C6H8AuN3 (C2/m): theory against experiment

Volume
- calculated, r²SCAN+rVV10: 10.02 Å³/atom
- lab: 10.48 Å³/atom (100 K, diffraction)